Rh3Bi14 (Fddd): calculated and measured properties

### Band gap
| source | value | notes |
|---|---|---|
| r2SCAN+rVV10 | 0.00 eV | calculated |
| expt. | 0 eV | a metal, no gap |